| crystal | space group | system | functional | result | experimental value |
|---|---|---|---|---|---|
| Ti | P6/mmm, hexagonal | under biaxial strain of +2% in the (10-10) plane | DFT-LDA | density of states within about 0.2 eV of the Fermi energy 1.050 states/eV per atom | - |
| BeS2 | Cccm, orthorhombic | (001) biaxial strain, ε_∥ = +4.5%, ε_⊥ = 0 | PBE+D3 | directionally averaged hole effective mass (harmonic mean) 0.248 mₑ | - |
| BaPr2CoS5 | I4/mcm, tetragonal | - | GGA-PBE | V/N 23.5 Å3/atom | volume 23.23 Å³/atom (diffraction) |
| Sc3BBi | Pm-3m, cubic | - | GGA-PBEsol | crystal density 5.944 g/cc; mean nearest-neighbour distance 2.505 Å; unit cell dimension a 4.627 Å; mean bond length between the Bi site and its 12 nearest neighbours 3.272 Å | - |
| 3C-SiC | - | under biaxial strain of +1% in the (111) plane | CHGNet 0.3.0 (machine-learned potential) | V/N 10.6 Å3/atom | unstrained SiC (F-43m): volume 10.35 Å³/atom (diffraction) |
| ZnO | P4/mmm | - | rev-vdW-DF2 | calculated band gap 0.00 eV | ZnO (phase not stated): band gap 3.37 eV (bulk literature value) |
| tetragonal ZrAl3 | - | pressurized to 5 GPa | GGA-PBEsol | density of states within about 0.2 eV of the Fermi energy 0.265 states/eV per atom | - |
| TaReSe4 | - | two-dimensional crystal | GGA-PBE | calculated band gap 1.24 eV | - |